HSE06 hybrid DFT gives substitutional Sb on the vanadium site (Sb_V) in α-Cu3V2O8 (1 in 4) a calculated widest gap near the Fermi level of 3.071 eV, a calculated gap between filled and empty levels of 3.071 eV, a net spin moment of the cell of 6 μB and a largest spin moment on one atom of 0.770 μB. In the lab, undoped Cu3V2O8 (P-1) shows a band gap of 2.18 eV (powder, diffuse reflectance).

DFT (PBEsol) gives a neutral As vacancy (V_As) (site 1 of 2) in monoclinic CdHg4As2I4 [P21] (44-atom cell) a calculated widest gap near the Fermi level of 0.965 eV and a calculated gap between filled and empty levels of 0.000 eV.

r²SCANh gives a neutral Te vacancy (V_Te) (next to 3 Au, 2 Ba and 1 La) in monoclinic BaLaAuTe3 [P21/m] (24-atom cell) a calculated widest gap near the Fermi level of 1.361 eV and a calculated gap between filled and empty levels of 1.361 eV.

DD-r²SCANH gives substitutional vanadium on the Se site (site 1 of 2) in gamma-InSe (1 in 14) (remark: doubtful: the k-mesh, or the interpolation on it, may be too coarse) a calculated widest gap near the Fermi level of 1.115 eV and a calculated gap between filled and empty levels of 1.115 eV. As measured, undoped InSe (γ, R3m) has a band gap of 1.29 eV.

r2SCAN meta-GGA gives a neutral Al vacancy (V_Al) in rhombohedral CuAlF6 [R-3] (32-atom cell) a calculated widest gap near the Fermi level of 0.509 eV and a calculated gap between filled and empty levels of 0.509 eV.

CAM-B3LYP predicts that a neutral Sn vacancy in SnZrO3 [R-3] (40-atom cell) has a calculated widest gap near the Fermi level of 3.623 eV.

DFT (PBEsol) gives a neutral Ca interstitial in SrCaGa4O8 [Imm2] (28-atom cell) a calculated widest gap near the Fermi level of 2.836 eV and a calculated gap between filled and empty levels of 2.836 eV.

r2SCAN meta-GGA gives O substituting for N (7-fold site) in Li4Sr3Si2N6 [C2/m] (1 in 18) a calculated widest gap near the Fermi level of 2.509 eV and a calculated gap between filled and empty levels of 0.000 eV.